We ran PBEsol on NiCoHfY (Pmc2$_1$) (+2.4% uniaxial strain along [100]) and found that its volume per atom is 17.0 Å^3/atom.
We ran LDA on SnInAg$_6$ (P4/mmm) (+2% biaxial strain in the (001) plane) and found that its unit cell dimension a is 5.902 Å, its c-axis length is 4.010 Å, its ρ is 10.47 g/cc, its avg. NN distance r$_{NN}$ is 2.887 Å, its shortest Sn–neighbor distance in the first coordination shell is 2.907 Å and its distance from tin to the furthest atom in its first coordination sphere is 2.951 Å.
When Sn$_2$PbAu$_2$Li (R3m) is calculated with MACE-MPA-0 (machine-learned potential), the E$_f$ is -0.26 eV per atom.
When SiMoO5 (Amm2) is calculated with PET-OMAD-S (machine-learned potential), the volume per atom is 11.3 Å^3/atom.
We ran PBE+D3(BJ) on TiPI (P3m1) and found that its ρ is 4.982 g/cc, its avg. NN distance r$_{NN}$ is 2.557 Å, its unit cell dimension a is 3.641 Å, its c-axis length is 5.974 Å and its average Ti-site bond length (3 nearest neighbors) is 2.407 Å.
We ran r2SCAN on BiThTe (P4/nmm) and found that its bulk modulus K is 70 GPa.
When HfAl$_2$SnO$_6$ (P4/mmm) is calculated with r2SCAN+rVV10, the volume per atom is 10.0 Å^3/atom.
We ran PET-OMat-S (machine-learned potential) on wurtzite GaSb and found that its G$_H$ is 27.40 GPa, its Hill-averaged Young's modulus is 67.94 GPa, its elastic modulus C$_{11}$ is 82.84 GPa, its elastic modulus C$_{12}$ is 28.68 GPa, its elastic modulus C$_{13}$ is 18.93 GPa and its elastic modulus C$_{33}$ is 92.96 GPa. In the lab, GaSb (F-43m) shows a shear modulus of 34.2 GPa (isotropic average of measured elastic constants). In the lab, GaSb (zincblende, F-43m) shows a Young's modulus of 88 GPa (isotropic polycrystal average).
When WMoS2Se2 (P-6m2) (-1.5% biaxial strain in the (0001) plane) is calculated with GFN1-xTB (tight binding) (remark: doubtful: it relaxed to a cell whose proportions differ from the given one's by over 8%), the volume per atom is 17.7 Å^3/atom.
When ScAgOS (P3m1) is calculated with r2SCAN (remark: doubtful: the gap is so narrow that the bands may be crossed or inverted), the calculated direct gap E$_g$,dir is 0.096 eV.
We ran HSE06 on Al5P2As3 (I-4m2) (+2% uniaxial strain along [100]) and found that its calculated energy band gap is 2.02 eV.
When Cr$_2$Ca$_2$O$_5$ (Pbam) (-1% biaxial strain in the (001) plane) is calculated with PBEsol (remark: not the ground state), the maximum local spin moment is 2.156 μ_B, the E$_{strain}$ is 1.215 meV atom⁻¹ and the average of the two in-plane principal stresses (tension taken as positive) is -1.642 GPa.